DFT results

Q: What does LDA give for SnCd2SSe2 [P3m1]?
A: The volume is 22.2 Å³ per atom.

Q: What does rSCAN give for TiNiCuIn [F-43m, No. 216]?
A: The volume is 14.3 Å³ per atom.

Q: What does HSE06 give for Zr5Hg [P4/mmm, No. 123]?
A: The volume is 22.8 Å³ per atom.

Experiment gives HfO2 (P21/c) a volume of 11.53 Å³/atom (diffraction).
Task: estimate the r²SCAN result for rutile hafnium dioxide [P4_2/mnm, No. 136].
Answer: volume 12.6 Å³ per atom

Task: estimate the r²SCAN result for W3NbSi8 [P4/mmm, No. 123].
Answer: volume 13.7 Å³ per atom

Task: estimate the r2SCAN+rVV10 result for V3Mn [Cmmm, No. 65].
Answer: volume 12.3 Å³ per atom

Q: What does r²SCAN give for NbMo2Cu [Ama2]?
A: The volume is 15.2 Å³ per atom.

Q: What does r²SCAN give for ordered MgS0.5Te0.5 [I-42d, No. 122] (under 1 GPa)?
A: The volume is 27.0 Å³ per atom.